Computed values

Ti4NbAl2C3 (R3m), P substituting for C (site 1 of 3), 1 in 12
functional: SevenNet-l3i5 (machine-learned potential)
energy of substitution: 0.77 eV

B1 Co1 Ni1 (#46)
functional: r2SCAN
remark: doubtful: it includes the strain energy of another functional's geometry
formation energy from the elements: -0.19 eV per atom

NbMo3Se8 (Pmm2), neutral Se vacancy (site 3 of 4), 24-atom cell
functional: GFN1-xTB (tight binding)
remark: doubtful: it relaxed to a cell whose proportions differ from the given one's by over 8%
electronic density of states near the Fermi level (within about 0.4 eV): 0.467 states/eV per atom

H3 La1 (110) (#225), 11.7 Å film
functional: PBEsol
distance between the top and bottom atomic planes of the slab: 10.18 Å
min. internuclear distance: 2.224 Å

GeBiSbTe4 (R3m), sheet, 1 layer
functional: rVV10
remark: doubtful: the gap is so narrow that the bands may be inverted
electron effective mass m*: 0.09 m_e

schreibersite (Fe$_{3}$P)
functional: PBE
electronic density of states near the Fermi level (within about 0.4 eV): 0.914 states/eV per atom
spin polarisation in the vicinity of the Fermi level: -32.59 %
highest spin magnetic moment among all atomic sites: 2.210 μB
observed: ordered moment 1.83 μB (for Fe, neutron diffraction)

Sb1 Se3 (#123)
functional: PBEsol
remark: doubtful
mean carrier speed at the Fermi energy: 10.58 10⁵ m/s

α-cristobalite SiO2 (P41212)
functional: rigid-ion Morse (force field)
isotropic shear modulus μ (Hill approximation): 38.96 GPa
Hill Young's modulus E$_{H}$: 66.47 GPa
single-crystal elastic constant C11: 61.25 GPa
single-crystal elastic constant C12: 8.71 GPa
single-crystal elastic constant C13: -4.91 GPa
single-crystal elastic constant C33: 40.70 GPa
observed: shear modulus 39.1 GPa (α-cristobalite, 298 K, Voigt-Reuss-Hill average), Young's modulus 65 GPa (low cristobalite, 296 K), C11 59.4 GPa (Brillouin scattering), C12 3.8 GPa (Brillouin scattering), C13 -4.4 GPa (single crystal, Brillouin scattering), C33 42.4 GPa (Brillouin scattering)